{"formula": "Si3C2Ge", "sg": "P3m1", "case": "at 6 GPa", "xc": "DFT-PBEsol", "density of states within about 0.4 eV of the Fermi level [states/eV per atom]": 0.180}
{"formula": "CuNaI2O6", "sg": "#7", "xc": "DFT-PBEsol", "formation energy [eV per atom]": -0.67}
{"formula": "TaGaAs2Br2", "sg": "#6", "xc": "hybrid DFT (HSE06)", "calculated band gap [eV]": 0.75}
{"formula": "zinc-blende InSb", "sg": "F-43m", "xc": "PET-MAD-S 1.6 (machine-learned potential)", "shear modulus (Hill average) [GPa]": 21.37, "Young's modulus (Hill average) [GPa]": 55.25, "elastic constant C11 [GPa]": 62.62, "elastic constant C12 [GPa]": 35.39, "elastic constant C44 [GPa]": 28.91, "Poisson's ratio (Hill average)": 0.293, "expt.": "shear modulus = 22.1 GPa (isotropic average of measured elastic constants), Young's modulus = 61.9 GPa (zincblende, isotropic polycrystal average), C11 = 67 GPa (zincblende, single crystal, 298 K, adiabatic), C12 = 36.7 GPa (ZnS type, single crystal, adiabatic), C44 = 30.2 GPa (cubic, single crystal, 298 K), Poisson's ratio = 0.298 (isotropic average of measured elastic constants)"}
{"formula": "MgSiO3", "sg": "#44", "case": "initial space group Imm2", "xc": "DFT-PBEsol", "elastic Debye temperature [K]": 800.6, "expt.": "MgSiO3 (enstatite, Pbca): Debye temperature = 719 K"}
{"formula": "Mn3Nb3Li4Te2O16", "sg": "#8", "case": "uniaxial strain ∥ [010]: -2.4%", "xc": "DFT (r2SCAN)", "remark": "not the ground state", "lattice constant a [Å]": 11.04, "lattice constant b [Å]": 5.883, "lattice constant c [Å]": 10.53, "density [g/cm³]": 4.772, "mean distance to the nearest neighbour [Å]": 1.935, "shortest distance from Mn to its first shell of neighbours [Å]": 2.056}
{"formula": "TiTaO4", "sg": "#65", "case": "biaxial ε_∥ = -1.5%, (100) plane", "xc": "DFT-PBE", "calculated band gap [eV]": 0.00}
{"formula": "rhombohedral FeBiO3", "sg": "#161", "xc": "PBE+U", "largest spin moment on one atom [μB]": 4.097, "expt.": "ordered moment = 3.8 μB (for Fe, approximate)"}
{"formula": "HfAl2CaO6", "sg": "#123", "case": "external pressure of 6 GPa", "xc": "mBJ", "hole mass (harmonic mean over directions) [m_e]": 0.991}
{"formula": "CdI2-type MgI2", "case": "under biaxial strain of +2.4% in the (0001) plane, other dimensions fixed", "xc": "PBE+D3(BJ)", "lowest optical phonon at the zone centre (negative if imaginary) [cm⁻¹]": 64.07}
{"formula": "wurtzite CdTe", "xc": "hybrid DFT (HSE06)", "calculated smallest direct gap [eV]": 1.205, "expt.": "CdTe (P63mc): band gap = 1.47 eV (film, UV-Vis absorption)"}
{"formula": "Zn2MgO3", "sg": "#44", "case": "uniaxial strain ∥ [001]: +1.2%", "xc": "revTPSS", "calculated smallest direct gap [eV]": 1.392, "expt.": "Zn2MgO3 (alloy, P63mc): band gap = 3.99 eV (film, optical transmission)"}
{"formula": "CdSb", "sg": "#123", "xc": "DFT (r2SCAN)", "density of states within about 0.2 eV of the Fermi level [states/eV per atom]": 0.449}
{"formula": "Co4RuSi10", "sg": "#71", "case": "under biaxial strain of +1.5% in the (001) plane, other dimensions fixed", "xc": "DFT-PBE", "mean distance to the nearest neighbour [Å]": 2.352, "shortest distance from Co to its first shell of neighbours [Å]": 2.340, "longest distance from Co to its first shell of neighbours [Å]": 2.362}
{"formula": "Fe2P-type Pd2Ge", "case": "biaxial ε_∥ = +4.5%, (10-10) plane", "xc": "PET-OMat-S (machine-learned potential)", "energy relative to the unstrained cell [meV/atom]": 19.58, "mean in-plane stress, positive in tension [GPa]": 4.222}
{"formula": "AgLiClBr", "sg": "#123", "xc": "DFT-PBE", "bulk modulus [GPa]": 35}
{"formula": "Mn2SbPb", "sg": "P-6m2", "case": "+2% biaxial strain in the (0001) plane", "xc": "MS2", "net magnetic moment [μB per atom]": 1.73}
{"formula": "In3Cu4Au", "sg": "#187", "xc": "DFT (LDA)", "remark": "doubtful: it includes the strain energy of another functional's geometry", "formation energy [eV per atom]": 0.25}
{"formula": "Ba3Sc2O5F2", "sg": "I4/mmm", "xc": "DFT-PBEsol", "volume [Å³ per atom]": 15.7}
{"formula": "AlTlMg2", "sg": "#216", "xc": "DFT (r2SCAN)", "density of states within about 0.2 eV of the Fermi level [states/eV per atom]": 0.405}
{"formula": "NiYSr3O6", "sg": "#167", "xc": "PBE+U", "largest spin moment on one atom [μB]": 1.500}
{"formula": "GaNaI4", "case": "two-dimensional structure", "xc": "DFT-PBEsol", "ionization potential [eV]": 5.99}
{"formula": "Ru2LaKO6", "sg": "#44", "xc": "DFT-PBEsol", "formation energy [eV per atom]": -1.79}
{"formula": "GeSi3", "sg": "P3m1", "case": "-1.6% uniaxial strain along [0001]", "xc": "DFT-PBEsol", "volume [Å³ per atom]": 20.5}
{"formula": "V2AgLaO6", "sg": "#123", "xc": "MACE-MPA-0 (machine-learned potential)", "lowest optical phonon at the zone centre (negative if imaginary) [cm⁻¹]": -173.4}
{"formula": "AlB3N4", "sg": "Imm2", "xc": "GFN1-xTB (tight binding)", "remark": "doubtful: it relaxed to a cell whose proportions differ from the given one's by over 8%", "volume [Å³ per atom]": 11.6}
{"formula": "AlCu2Ag2", "sg": "#160", "case": "uniaxial strain ∥ [0001]: +1.2%", "xc": "rSCAN", "remark": "doubtful: the k-mesh, or the interpolation on it, may be too coarse", "density of states within about 0.2 eV of the Fermi level [states/eV per atom]": 0.261}
{"formula": "B6N5As", "sg": "#155", "case": "external pressure of 3 GPa", "xc": "GFN1-xTB (tight binding)", "mean electron effective mass [electron masses]": 0.80}
{"formula": "AlGaSb2", "sg": "#160", "xc": "DFT-PBEsol", "lowest optical phonon at the zone centre (negative if imaginary) [cm⁻¹]": 45.11}
{"formula": "SnSiO4", "sg": "#65", "case": "biaxial ε_∥ = +1%, (001) plane", "xc": "PBE+D3", "energy relative to the unstrained cell [meV/atom]": 2.284, "mean in-plane stress, positive in tension [GPa]": 3.592}
{"formula": "AlNbO4", "sg": "Cmmm", "case": "+3% uniaxial strain along [001]", "xc": "DFT (LDA)", "lowest optical phonon at the zone centre (negative if imaginary) [cm⁻¹]": -78.91, "mean electronic relative permittivity": 5.165, "long-wavelength refractive index (mean over directions)": 2.273}
{"formula": "ZrSeN2S", "sg": "I-4m2", "xc": "PET-MAD-S 1.6 (machine-learned potential)", "lowest optical phonon at the zone centre (negative if imaginary) [cm⁻¹]": -81.49}